Computed values

Compound & Space group & Case & Theory & Remark & Result & observed \\
\hline
Ca$_4$Bi$_6$O$_{13}$ & No. 38 & - & DD-r2SCANH & - & computed smallest direct gap 3.667 eV & band gap = 2.82 eV (powder, diffuse reflectance) \\
MgZnSSe & No. 25 & - & r2SCAN+D4 & - & volume 22.5 Å³/atom & - \\
ScTaP$_2$ & No. 141 & - & r2SCAN+SOC & - & energy of formation -1.13 eV/atom & - \\
RbFeF$_6$ & No. 166 & - & r2SCAN+rVV10 & - & hole mass (harmonic mean over directions) 3.904 m_e; largest spin moment on one atom 2.402 μB & - \\
In3GaSb4 & R-3m & - & HSE06 & - & volume 26.9 Å³/atom & - \\
Sn2Sb3As3 & Fmm2 & - & r²SCAN & - & density of states within about 0.4 eV of the Fermi level 0.384 states/eV per atom; highest zone-centre vibration of the computed cell 181.8 cm⁻¹ & - \\
BaGeAs$_2$O$_8$ & No. 12 & - & r2SCAN+D3(BJ)-ATM & without LO-TO splitting & top optical phonon 937 cm-1 & - \\
Mg$_6$SeTe$_5$ & No. 146 & biaxial ε$_∥$ = +1%, (10$\bar{1}$0) plane & PBEsol & - & energy relative to the unstrained cell 1.050 meV/atom; mean in-plane stress, positive in tension 0.532 GPa & - \\
SrCuIn & C2/m & on the lattice of SrAgIn & PBEsol & - & phonon-limited resistivity at 300 K 51.1 μΩ cm & - \\
In$_3$GaPSb$_3$ & No. 160 & P = 1.5 GPa & r²SCAN & without LO-TO splitting & top optical phonon 311 cm-1 & - \\
V2H & I41/amd & - & PBEsol & - & lattice constant a 5.825 Å; lattice constant c 6.590 Å; density 6.114 g/cm³; mean distance to the nearest neighbour 1.774 Å & a = 6.035 Å (β1, tetragonal, neutron diffraction) \\
PtPdSe$_4$ & No. 14 & biaxially strained by +4.5% in the (001) plane, cell otherwise fixed & r2SCAN+rVV10 & - & mean distance to the nearest neighbour 2.462 Å; shortest distance from Pd to its first shell of neighbours 2.501 Å; longest distance from Pd to its first shell of neighbours 2.511 Å & - \\
CsCl-type IrAl & - & biaxially strained by +2.25% in the (110) plane, cell otherwise fixed & r²SCAN & - & lowest optical phonon at the zone centre (negative if imaginary) 246.1 cm⁻¹ & - \\
BeZnS$_2$ & No. 31 & - & PET-OMat-S+D3(BJ) (machine-learned potential) & - & lowest optical phonon at the zone centre (negative if imaginary) 83.27 cm⁻¹ & - \\
Li$_2$YSbTe$_4$ & No. 10 & - & PBEsol & - & energy of formation -0.87 eV/atom & - \\
Pb$_4$SiGe$_3$ & No. 25 & - & HSE06 & - & density of states within about 0.2 eV of the Fermi level 0.335 states/eV per atom & - \\